DFT results

Ag2Na3H5 (space group C2/m)
functional: BEEF-vdW
remark: doubtful
harmonic average of the effective mass of holes over crystal directions: 1.096 m₀

tetragonal HgAg2SiTe4 (space group I-42m)
functional: hybrid DFT (HSE06)
cell volume per atom: 31.7 Å³ per atom

BC8 Si, biaxial ε∥ = +0.5%, (110) plane
functional: PET-OMat-S (machine-learned potential)
remark: metallic, and in good metals electrons carry most of the heat; the lattice part leaves out scattering by electrons, so may be too high
lowest ω_opt(Γ) (< 0 if imaginary): 165.5 cm-1
orientation-averaged phonon thermal conductivity at 300 K: 27.18 W/m·K
average κL at 300 K (isotopically pure): 27.88 W/m·K
experiment: unstrained Si (Ia-3): thermal conductivity = 20 W/(m K) (polycrystal, 300 K, measured total)

tetragonal Ag2CdZr (space group I-4m2)
functional: r²SCAN+SOC
ΔEf: -0.03 eV per atom

tetragonal Cu3IrTi4 (space group P4mm)
functional: DFT (r2SCAN)
cell volume per atom: 14.4 Å³ per atom

rutile SnO2 (space group P42/mnm), +3.6% shear strain between [001] and [110]
functional: HISS
calculated band gap: 4.37 eV
experiment: SnO2 (P42/mnm): band gap = 3.5 eV (n-type electrode)

rhombohedral AlBiO3, under biaxial strain of +2.4% in the (11-20) plane, other dimensions fixed
functional: hybrid DFT (HSE06)
calculated band gap: 4.25 eV

ScIrCo4 (space group F-43m)
functional: DFT (LDA)
magnetic moment: 1.08 μB per atom

orthorhombic InTa3 (space group Cmmm)
functional: LAK
calculated band gap: 0.00 eV

rhombohedral TiBaO3
functional: optB88-vdW
cell volume per atom: 13.3 Å³ per atom
experiment: volume = 12.83 Å³/atom (diffraction)

Mg3Au2Zn (space group Cmmm)
functional: DFT (PBEsol)
DOS near EF (about ±0.2 eV): 0.284 states/eV per atom
isotropically averaged Drude plasma energy: 7.890 eV
(ρλ)_avg over directions: 9.942 10⁻¹⁶ Ω m²

orthorhombic SnCd2Cs4Si (space group Amm2), keeping the Cs4Zn2SnSi lattice
functional: DFT (PBEsol)
remark: without LO-TO splitting
maximum zone-center phonon frequency (no LO-TO splitting): 303 cm-1

tetragonal AgPtSc (space group I4mm)
functional: DFT (LDA)
cell volume per atom: 16.8 Å³ per atom

double perovskite ScBa2SbO6, biaxial ε∥ = +0.75%, (001) plane
functional: DFT (r2SCAN)
mass per unit volume: 6.359 g/cm3
mean nearest-neighbour distance: 2.193 angstrom
shortest O–neighbor distance in the first coordination shell: 1.993 angstrom
largest O–ligand distance in the first coordination shell: 2.133 angstrom
(001) out-of-plane strain: -0.474 %
experiment: unstrained ScBa2SbO6 (tetragonal): density = 6.54 g/cm³

LiScPb2O6 (space group R3)
functional: r²SCAN+rVV10
calculated band gap: 1.54 eV

trigonal NbTaSi3C5 (space group P3m1), under 3 GPa pressure
functional: r²SCAN+SOC
cell volume per atom: 11.7 Å³ per atom